First-principles data

When Mg4 Se3 Te1 (No. 221) is calculated with GW (G0W0 from r²SCAN), the computed band gap is 2.6 eV.

When NbVO5 (Ama2) (+3.6% biaxial strain in the (001) plane, other dimensions held) is calculated with HSE06 hybrid DFT, the computed band gap is 3.3 eV.

We ran HSE06 hybrid DFT on BeHg2S3 (Imm2) and found that its computed band gap is 1.5 eV.

We ran HSE06 hybrid DFT on Hf1 O8 Si2 Sn1 (No. 65) and found that its computed band gap is 4.7 eV.

We ran revTPSS on ZrSiC2 (P3m1) (at 2.5 GPa) and found that its V/N is 13 A^3/atom.

We ran Stillinger-Weber (force field) on zinc-blende cadmium(II) sulfide (No. 216) ((110) plane strained biaxially by +1%) and found that its V/N is 25 A^3/atom. Experimentally, unstrained CdS (F-43m) has a volume of 24.81 Å³/atom (diffraction).

When BaPtSnGe2 (Fmm2) is calculated with DFT (PBEsol) (remark: doubtful: the average over energy may be far from the value at the Fermi level itself, and can even change the other way), the mean density of states in a window of roughly ±0.4 eV centred on EF is 0.345 states/eV per atom.

When In5 P4 Sb1 (No. 44) ((100) plane strained biaxially by -2.4%) is calculated with MACE-MPA-0 (machine-learned potential), the lowest optical-branch frequency at the BZ center (negative for an imaginary mode) is 41.76 cm⁻¹.